Simulation summary

| compound | space group | case | theory | mean atomic volume [Å3/atom] | observed |
|---|---|---|---|---|---|
| NaLi2Bi | R3m | - | r²SCAN | 26.2 | - |
| Ag7Sn | Fm-3m | +1.5% biaxial strain in the (111) plane | GFN1-xTB (tight binding) | 18.5 | - |
| Cs2CaCd2Se4 | C2/m | -3% biaxial strain in the (010) plane | PBEsol | 29.7 | - |
| MgCd2Zn5S8 | P3m1 | - | PBEsol | 20.9 | - |
| CsZnTlF4 | I4mm | +1% uniaxial strain along [001] | SevenNet-0 (machine-learned potential) | 19.5 | - |
| TiGeO4 | I-4m2 | -2.4% biaxial strain in the (110) plane | optB88-vdW | 11.1 | - |
| Ti2Co3NiAl6 | I4mm | at 6 GPa | optB88-vdW | 12.6 | - |
| MgBeGe2P4 | I-4 | -1% biaxial strain in the (110) plane | r²SCAN | 19.5 | - |
| Li3LuSc2Te6 | P-31m | - | rMS-RPBEl | 27.1 | - |
| PbAl4Sb4S | R3m | - | PET-OMat-S (machine-learned potential) | 31.3 | - |
| rock-salt MgSe | Fm-3m | - | LDA | 19.6 | - |
| Sr2CuNi2 | Immm | - | PBEsol | 20.1 | - |
| HfNiCuIn | F-43m | -1% biaxial strain in the (001) plane | HSE06 | 15.6 | - |
| CaTiIrIn | F-43m | - | PBEsol | 17.8 | - |
| GaAlAsSb | P3m1 | at 6 GPa | MS2 | 23.8 | - |
| LiAsSe2 | R3m | - | HSE06 | 20.9 | LiAsSe2 (Cc): volume = 21.74 Å³/atom (100 K, diffraction) |
| Mo2Al3 | P4/m | - | PET-MAD-S 1.6 (machine-learned potential) | 15.1 | - |
| Na2TaSBr5 | I4mm | - | r²SCAN | 31.8 | - |
| Al4PAsSb2 | I-42m | - | B1WC | 24.9 | - |
| magnesium oxide | Cmc21 | - | PET-OMAD-S (machine-learned potential) | 11.9 | MgO (Fm-3m): volume = 9.34 Å³/atom (diffraction) |
| AuZn5 | P-62m | at 2.5 GPa | LDA | 13.6 | - |
| TaSn2 | I4/mcm | - | HSE06 | 22.1 | TaSn2 (Fddd): volume = 22.04 Å³/atom (diffraction) |
| LaTiAs | P4/nmm | - | SCAN | 22.6 | - |
| orthorhombic tridymite (SiO2) | C2221 | -0.5% biaxial strain in the (001) plane | PBEsol | 15.2 | unstrained SiO2 (C2221): volume = 15.08 Å³/atom (diffraction) |
| La2LuScO6 | P-6m2 | - | r²SCAN | 19.3 | - |
| PtCu3 | R-3m | - | r²SCAN | 12.7 | - |
| wurtzite boron phosphide | - | +1.5% biaxial strain in the (10-10) plane | TM | 11.8 | unstrained BP (F-43m): volume = 11.68 Å³/atom (diffraction) |
| Pt2SeS | Fmmm | - | HISS | 19.9 | - |
| ZrNbSe2Te2 | P2/m | - | rVV10 | 26.9 | - |
| LuCuO2 | P63/mmc | - | PBEsol | 14.4 | - |
| ZnPt2Si2 | C2/m | - | r²SCAN | 16.1 | - |
| Pd8Au2AlIn | P-1 | - | MACE-MPA-0 (machine-learned potential) | 16.0 | - |